Computed values

monoclinic BaLiAgGa (space group P2/m), 1/1 superlattice by GGA-PBEsol → calculated band gap 0.00 eV
monoclinic LiTlBr₂Cl₂ (space group P2₁/m), 2/2 superlattice by HSEsol → calculated band gap 2.16 eV
K2AlRhSeS3 (space group Cm), 1 + 1 superlattice by HSE → calculated band gap 2.36 eV
orthorhombic ordered Mg₀.₅Cd₀.₅At₂ (space group P222₁), 2/2 superlattice by HSE → calculated band gap 2.92 eV
cubic Mo₃Rh (space group Pm3̄n) by r²SCAN → calculated band gap 0.00 eV
cubic Al₂NbVO₈ (space group F4̄3m), 1/1 superlattice by BLYP → calculated band gap 2.94 eV
CdSiO3 (space group Pm-3m) by r²SCAN → calculated band gap 1.46 eV [expt.: CdSiO3 (P21/c): band gap 5.1 eV (powder, 10 K, synchrotron UV-VUV luminescence excitation edge)]
chalcopyrite CdSiAs₂ by GGA-PBEsol → calculated band gap 0.59 eV [expt.: band gap 1.6 eV]
trigonal VCrN (space group P3̄1m), 2/2 superlattice by r²SCAN → calculated band gap 0.00 eV
cubic RuTe₂ by MS2 → calculated band gap 0.19 eV [expt.: band gap 0.39 eV (single crystal, optical absorption)]
monoclinic AgAuO₂ (space group P2/m), 1/1 superlattice by r²SCAN (remark: doubtful: the gap is so narrow that the bands may be crossed or inverted) → calculated band gap 0.07 eV
rhombohedral CuGeAsTe (space group R3m) by HSE → calculated band gap 0.00 eV
LaCoGa2Bi (space group P4/mmm) by DFT-LDA → calculated band gap 0.00 eV
monoclinic ordered Cs₀.₅Rb₀.₅CN (space group Pc), 2/2 superlattice by DD-PBE0 → calculated band gap 8.65 eV
delafossite AgAlO₂ (space group R3̄m) by HISS → calculated band gap 3.67 eV [expt.: band gap 3.2 eV (3-layer polytype, powder, diffuse reflectance)]
wurtzite InAs by MGGAC → calculated band gap 1.05 eV [expt.: InAs (wurtzite, P63mc): band gap 0.44 eV (nanostructure, 300 K, polarized photocurrent spectroscopy)]
L21 Co₂FeAl by DFT-LDA → calculated band gap 0.00 eV
trigonal PdRu (space group P3̄m1), 2/2 superlattice by GGA-PBEsol → calculated band gap 0.00 eV
orthorhombic PdPtB (space group Pmn2₁), 1/1 superlattice by N12-SX → calculated band gap 0.00 eV
monoclinic CuInSeS (space group Pm), 2/2 superlattice by B1WC → calculated band gap 0.81 eV [expt.: CuInSeS (alloy, I-42d): band gap 1.2 eV]
triclinic Li₂AgAuP₄ (space group P1), 2/2 superlattice by CAM-B3LYP (remark: doubtful: the step to a band edge, which was taken from another method's bands, may not hold here) → calculated band gap 3.04 eV
TaNbN2 (space group Pmma), 3 + 3 superlattice by HSE → calculated band gap 0.00 eV
rhombohedral ZnInAsS (space group R3m) by HSE03 → calculated band gap 0.74 eV
tetragonal TlRbLi₂Te₂ (space group P4mm) by GGA-PBEsol → calculated band gap 1.50 eV
1T-TiS₂ by M06-SX → calculated band gap 0.82 eV [expt.: band gap 0.3 eV (CdI2 type, single crystal)]
monoclinic Ca₆SeTeS₄ (space group C2) by HSE → calculated band gap 2.93 eV
CrWB8 (space group P2/m), 1 + 1 superlattice by MN12-SX → calculated band gap 0.00 eV
Zr3Ti3CN2 (space group P-31m), 2 + 2 superlattice by HSE → calculated band gap 0.00 eV
CoSe, 2D form by rVV10 → calculated band gap 0.00 eV
Ba2ZrTiO6 (space group P4mm), 2 + 2 superlattice by PBEsol0 → calculated band gap 3.94 eV [expt.: Ba2ZrTiO6 (alloy, Pm-3m): band gap 3.3 eV (diffuse reflectance)]
monoclinic CaLaCuSe₃ (space group P2₁/m) by HSE → calculated band gap 1.42 eV
Ta5Cu (space group P4/mmm) by r2SCAN+SOC → calculated band gap 0.00 eV